At the PBE+D3(BJ)-ATM level, sulvanite Cu3NbSe4 [P-43m] shows a computed direct band gap of 1.754 eV. Experiment gives Cu3NbSe4 (P-43m) a smallest direct gap of 2.45 eV (powder, optical absorption).
According to mBJ, GeSi$_{2}$O$_{6}$ [C222, #21] has a computed direct band gap of 7.499 eV.
According to PBEsol, Zn$_{2}$SnGeO$_{6}$ [R3, #146] (+1.6% biaxial strain in the (10-10) plane) has a computed direct band gap of 1.159 eV.
According to WC, InGa$_{2}$AlP$_{4}$ [Cm, #8] has a computed direct band gap of 1.098 eV.
At the HSE06@PBE level, diamond (C) (at 6 GPa) shows a computed direct band gap of 6.967 eV. Experimentally, C (diamond, Fd-3m) at ambient pressure has a smallest direct gap of 7.3 eV.
According to HSE06@PBE, a sheet of BiSb3Se2Te4 (+0.5% biaxial strain in its plane) has a computed direct band gap of 1.327 eV.
At the PBEsol level, GeSi2 [Cm] (+2% uniaxial strain along [010]) shows a computed direct band gap of 0.440 eV.
According to HSE06@PBE, an ultrathin sheet of SnBi$_{2}$Te$_{4}$ has a computed direct band gap of 1.143 eV.
According to HSE06, Ti$_{2}$GeO$_{6}$ [C222, #21] has a computed direct band gap of 5.362 eV.
At the r2SCAN level, CdZn$_{5}$STe$_{5}$ [P3m1, #156] shows a computed direct band gap of 0.667 eV.
According to HSE06, PtO [P42/mmc] (on the lattice of PdO) has a computed direct band gap of 0.889 eV.
At the PBE0@PBE level, Ga3AlAs4 [P3m1] shows a computed direct band gap of 2.043 eV. Measurements on Ga0.75Al0.25As (alloy, F-43m) find a band gap of 1.81 eV (film, 300 K, direct, reflectivity).
At the r2SCAN level, In$_{5}$Ga$_{3}$Te$_{8}$ [P3m1, #156] shows a computed direct band gap of 0.570 eV.
At the HSE06@PBE level, Ga$_{2}$LuAlO$_{6}$ [R3, #146] shows a computed direct band gap of 5.143 eV.
At the r²SCAN+D3(BJ) level, ferroelectric LiNbO$_{3}$ shows a computed direct band gap of 4.073 eV. Experimentally, it has a smallest direct gap of 4.0 eV (single crystal, 298 K, direct transition).
According to HSE06@PBE, ZrGeO$_{4}$ [P$\bar{4}$m2, #115] (at 6 GPa) has a computed direct band gap of 2.683 eV.